At the r²SCANh level, HgMg₁₂O₃₆Zn₂₃ (Cm, no. 8) shows a magnetic moment per atom of 0.0 μ_B/atom. At the r2SCAN meta-GGA level, Ba₃Mn₂S₆ (I4/mmm, no. 139) (remark: the magnetic order is undecided) shows a site magnetic moment (max.) of 3.70 μ_B, a magnetization of 0.34 T, a magnitude of the spin polarisation of the Fermi-level density of states of 71 % and a magnetic energy difference ΔE = E_other − E_FM (lowest-energy other order) of 0.0 meV per magnetic atom. According to r²SCAN, by a search for non-collinear orders, Zr5MnSb2 (I4/mcm) has a total magnetic moment allowing for noncollinear order of 0.00 μB per formula unit. At the DD-r²SCANH with spin-orbit coupling level, LiBiSiO4 (Pnma) shows a difference between the lowest direct and fundamental band gaps (E_dir − E_g) in DD-r2SCANH of 0.21 eV. According to r2SCAN meta-GGA, a (11-3)-oriented Er₂Sn₄Zr₃ surface (P2₁/c, no. 14) has a surface energy per unit area of 1.4 J/m2. According to r²SCAN+rVV10, half-Heusler BiPdSc has a magnetic moment per atom of 0.0 μ_B/atom. At the r²SCAN+rVV10 level, MoO₃₃Pb₂₇Ti₂ (P1, no. 1) shows a formation enthalpy of -1.5 eV per atom. According to r2SCAN meta-GGA, Pt7Sn8TcS8 (P1) has a K_0 of 119 GPa. According to r²SCAN+rVV10, CdGaNO (Pca2₁, no. 29) has a shear modulus μ of 52 GPa and a Young's modulus E of 140 GPa. According to HSE06 hybrid DFT, Na2ZrS3 (C2/m) has a computed bandgap of 2.7 eV. At the r²SCAN+rVV10 level, CuGeAsS (Pmn21) shows a shear modulus μ of 40 GPa and a Young's modulus E of 102 GPa. At the NEVPT2 level, calcite-type BInO₃ shows a vertical excitation energy to the ⁴T2 state of Cr(III) of 1.856 eV and an energy of the ⁴T1(F) ligand-field band of trivalent chromium of 2.84 eV. At the derived from HSE06, and from the study of a defect (r²SCAN, against HSE06's band edges, with one trapped carrier's self-interaction removed) level, a substitutional Ca impurity at the La site in La₃O₆Y (R-3, no. 148) shows a distance from the dopant's acceptor transition level to the nearer of the VBM and CBM of 0.88 eV. At the r2SCAN meta-GGA level, a (100)-oriented Ag₂GaSr surface (Pnma, no. 62) shows a surface energy per unit area of 0.8 J/m2. According to HSE06 hybrid DFT, Rb3V5O14 (P31m) has a computed smallest direct band-gap energy E_g,dir of 3.57 eV and a computed SOC-corrected band gap of 3.48 eV. According to an estimate of Ce³⁺'s light (r²SCAN+U ΔSCF and a learned potential's force constants, scaled to measurement), CsI₃Sr (Cmcm, no. 63) has an estimated photon energy of 5d → 4f emission from trivalent cerium of 3.08 eV. At the r2SCAN meta-GGA level, AuHf₇O₁₆ (P1, no. 1) shows a site magnetic moment (max.) of 0.96 μ_B and a magnetization of 0.13 T. According to r2SCAN meta-GGA, the (10-10) surface of Hf2SiC (P63/mmc) has a surface energy per unit area of 1.9 J/m2. At the r2SCAN meta-GGA level, Zr2ZnIn3 (Cmmm) shows a volume of 21 Å³ per atom. According to r²SCAN+rVV10, a neutral Se vacancy in AlCdSbSe (R3m, no. 160) has a vacancy-induced Δμ_tot of 0.00 μ_B. According to HSE06 hybrid DFT, HgMgSe₂ (Pmn2₁, no. 31) has a formation energy E_f of the most favorable swap defect between two different elements of 0.00 eV. According to r2SCAN meta-GGA, the (112) surface of YNiIn2 (Cmcm) (no spin) has a surface energy per unit area of 1.1 J/m2. According to r2SCAN meta-GGA, As₁₆Be₇Ge₈Ru (P1, no. 1) has a volume of 20 Å³ per atom. At the HSE06 hybrid DFT level, ScAl16Sb15O48 (R3) shows a computed SOC-corrected band gap of 3.66 eV.